PdAg₄Au₇ intermetallic (P3̄m1); r2SCAN; volume: 17 Å³ per atom
Zr₆AlN (zirconium aluminum nitride) (R3̄); r2SCAN; volume: 20 Å³ per atom
Li₂Mo₂Se₃ (lithium molybdenum selenide) (P1̄); r2SCAN; volume: 19 Å³ per atom
CsAlGeO₄ (P2₁); r2SCAN; volume: 17 Å³ per atom
BaThO3 (R-3); r2SCAN+rVV10; volume: 19 Å³ per atom [measured: BaThO3 (Pm-3m): volume = 17.98 Å³/atom (diffraction)]
YZrRe₂Os₂ intermetallic (C2/m); r2SCAN; volume: 18 Å³ per atom
Cd₂SCl₂ (P3̄m1); HSE06+D3; volume: 22 Å³ per atom
PdAs2 (Pa-3); r2SCAN; volume: 18 Å³ per atom [measured: volume = 17.87 Å³/atom (diffraction)]
Rb₂PdGeO₄ (P4₂/m); r2SCAN; volume: 17 Å³ per atom
MoSi62N (R3m); r2SCAN; volume: 20 Å³ per atom
GdGe₃₉AsSe₃₂S₇ (P1); r2SCAN; volume: 25 Å³ per atom
PrIr₃B (praseodymium iridium boride) (Cm); PBEsol; volume: 15 Å³ per atom
PbCu7W8O32 (C2); r2SCAN+U; volume: 11 Å³ per atom
BaLa₃SbTe₃ (P4/mmm); r2SCAN; volume: 37 Å³ per atom
IrGa intermetallic (C2/m); r2SCAN; volume: 14 Å³ per atom [measured: IrGa (Pm-3m): volume = 13.55 Å³/atom (diffraction)]
RuPdZn6 (Fm-3m); r2SCAN; volume: 14 Å³ per atom